First-principles data

[HSE06] monoclinic ordered PtSi0.75Ge0.25 (Pm, #6): formation energy = -0.75 eV atom⁻¹
[PBEsol] KMg2Cd2P3 (R-3m) (remark: doubtful): electron band mass = 0.09 mₑ
[HSE06] PdPtF6 (R-3) (remark: doubtful: it relaxed to a cell whose proportions differ from the given one's by over 8%): V/N = 14.6 A^3/atom [experiment: volume 13.11 Å³/atom (diffraction)]
[HSE06] monoclinic ordered CdI1.5Cl1.5 (C2, #5): calculated lowest direct bandgap = 3.538 eV